First-principles data

When gold tantalum bromide (AuTaBr6) (space group R-3) (under 2 GPa) is calculated with hybrid DFT (HSE06), the calculated band gap E_g is 1.62 eV.
We ran PBEsol+DMFT on Mn2Co4AlGe (space group P4/mmm) and found that its calculated band gap E_g is 0.00 eV.
We ran HSE12s on zirconium sulfide (Zr2S) (space group P6_3/mmc) (under 7.5 GPa) and found that its calculated band gap E_g is 0.00 eV.
When AuCaGeNaS4 (space group C2) is calculated with hybrid DFT (HSE06), the calculated band gap E_g is 2.64 eV.
When intermetallic MnFe5Ga4 (space group P4/mmm) ([100]–[001] shear strain: +1.12%) is calculated with hybrid DFT (HSE06) (remark: doubtful: it relaxed to a cell whose proportions differ from the given one's by over 8%), the calculated band gap E_g is 0.00 eV.
We ran BEEF-vdW on Sc3Hf2ZrRu3Ir3 (space group Imm2) (-0.75% biaxial strain in the (010) plane) and found that its calculated band gap E_g is 0.00 eV.
When magnesium cadmium sulfide (MgCdS2) (space group Pmc2_1) is calculated with DD-RSH-CAM, the calculated band gap E_g is 3.87 eV.
We ran revPBE0 on C3In5N (space group P6_3mc) and found that its calculated band gap E_g is 0.35 eV.
When Ni3As2O8 (space group P-1) is calculated with PBEsol+DMFT, the calculated band gap E_g is 4.10 eV.
We ran PBEsol+D3 on C10H6Ga2F4N4 (space group C2/m) and found that its calculated band gap E_g is 3.83 eV.
We ran SCAN on intermetallic IrGa (space group Pnma) (at the lattice parameters of IrSi) and found that its calculated band gap E_g is 0.00 eV.
When SnPt4S7Se3 (space group P3m1) (at 6 GPa) is calculated with HSE06+D3(BJ), the calculated band gap E_g is 0.00 eV.
We ran WC on Cd3HgSSe3 (space group P3m1) (remark: doubtful: the gap is so narrow that the bands may be crossed or inverted) and found that its calculated band gap E_g is 0.13 eV.
When BaSrMg2Si2 (space group P4mm) (-3.6% uniaxial strain along [100], other dimensions held) is calculated with DFT (LDA), the calculated band gap E_g is 0.00 eV.
We ran HSE06+D3(BJ) on titanium niobium selenide (TiNbSe) (space group P4/nmm) and found that its calculated band gap E_g is 0.00 eV.
We ran HSE06+D3(BJ) on S2Se2Sn2Te2Ti (space group C2/m) (under biaxial strain of -2% in the (100) plane) and found that its calculated band gap E_g is 0.00 eV.
When gold gallium selenide (AuGaSe2) (space group C2/m) (at the lattice parameters of AuAlSe2) is calculated with hybrid DFT (HSE06), the calculated band gap E_g is 0.88 eV.
When Al3As2B3N4 (space group P3m1) is calculated with rSCAN, the calculated band gap E_g is 0.00 eV.
When Br6CaRbSb (space group P-31m) is calculated with AM05, the calculated band gap E_g is 0.95 eV.
We ran v2-sregTM on ruthenium antimonide (Ru2Sb3) (space group R-3c) and found that its calculated band gap E_g is 0.00 eV.
We ran r2SCAN-L on InAl3Sb4 (space group Fmmm) and found that its calculated band gap E_g is 0.00 eV.
When Sb3GaS4Te2 (space group Cm) (on the lattice of In3GaS4Te2) is calculated with rMS-RPBEl, the calculated band gap E_g is 0.00 eV.
When intermetallic CoSn4 (space group Ccce) is calculated with hybrid DFT (HSE06), the calculated band gap E_g is 0.00 eV.
We ran DFT (r2SCAN) on SnGe7 (space group P-4m2) and found that its calculated band gap E_g is 0.00 eV. Measurements on SnGe7 (alloy, Fd-3m) find a band gap of 0.46 eV (film, 295 K, photoluminescence peak).